## SrV4O9 (P4/n)
r2SCANh results
V/N: 13.2 A^3/atom
expt.: volume 13.19 Å³/atom (diffraction)

## GaZrSe (P4/nmm)
r2SCAN+rVV10 results
formation energy E_f of the most favorable swap defect between two different elements: 3.28 eV

## monoclinic Lu31YO64 (Cm, #8)
HSE results
calculated bandgap: 5.93 eV

## orthorhombic InZnAgTe3 (C222_1, #20), (201) face
r²SCAN results
γ_surf: 0.34 J m-2

## orthorhombic SnSiSe2 (Pmc2_1, #26)
optB86b-vdW results
V/N: 24.0 A^3/atom

## La8Pt17Sb14 (I4cm)
r²SCAN results
V/N: 22.4 A^3/atom

## monoclinic WHgO4 (C2/c, #15)
HSE results
calculated bandgap: 3.66 eV

## rhombohedral AuBaLi2 (R3m, #160)
r2SCAN+rVV10 results
V/N: 26.7 A^3/atom

## tetragonal TaBO4 (I4_1/amd, #141)
G₀W₀@r2SCAN results
calculated G0W0 band gap: 5.68 eV

## rhombohedral SnPb4TeS4 (R3m, #160), neutral S vacancy, S-rich limit
r²SCAN results
energy of formation: 2.20 eV

## FeCo2 (P-3m1)
r²SCAN results
total magnetic moment per atom: 2.19 μB per atom

## Ag2InGaTe2Se2 (C2), neutral Se vacancy, Se-rich
r²SCAN results
energy of formation: 2.36 eV

## Ba5Ir4VO18 (P1)
r²SCAN results
calculated density: 6.74 g/cc
energy above the convex hull of competing phases: 158 meV atom⁻¹
atomisation energy per atom: 5.24 eV atom⁻¹

## SrCoSi (P4/nmm)
r2SCAN+rVV10 results
V/N: 22.5 A^3/atom

## monoclinic GaPtY2 (P2_1/m, #11)
r²SCAN results
V/N: 22.9 A^3/atom

## chalcopyrite BeSiAs2
rev-vdW-DF2 results
E_form: -0.23 eV atom⁻¹

## Hf4Bi3Te (Pmmn)
r2SCAN+rVV10 results
rigidity modulus: 31 GPa
E-modulus: 76 GPa

## orthorhombic Lu24CaSr11O48 (Imm2, #44)
r²SCAN results
calculated density: 8.42 g/cc
energy above the convex hull of competing phases: 35 meV atom⁻¹
atomisation energy per atom: 6.72 eV atom⁻¹

## orthorhombic FeErO3 (Pnma, #62)
r²SCAN results
calculated density: 8.20 g/cc
energy above the convex hull of competing phases: -3 meV atom⁻¹
expt.: density 8.08 g/cm³ (orthorhombic perovskite)

## Cu3Au4 (I4/mmm), (001) surface
RPBE results
remark: relaxed again to a c axis 8% longer than its try's
energy of adsorption of CO (GGA-RPBE): -0.16 eV
energy of adsorption of COOH (GGA-RPBE): 0.16 eV
difference in adsorption energies ΔΔE_ads(CO − COOH) at the RPBE level: -0.31 eV

## tetragonal AlCuCl4 (P-42c, #112), (101) face
r²SCAN results
ionization potential (IP): 5.93 eV

## tetragonal Ag6SiO8Se (I4_1/amd, #141)
r²SCAN results
bulk modulus K: 83 GPa

## orthorhombic ZnNiGd (Pnma, #62)
r²SCAN results
calculated density: 8.75 g/cc
energy above the convex hull of competing phases: -1 meV atom⁻¹
atomisation energy per atom: 3.77 eV atom⁻¹
density of states at the Fermi level: 0.67 per eV per atom

## half-Heusler MgLiP, neutral Li vacancy
r²SCAN results
total magnetic moment difference (cell with one vacancy minus perfect cell): 0.00 μ_B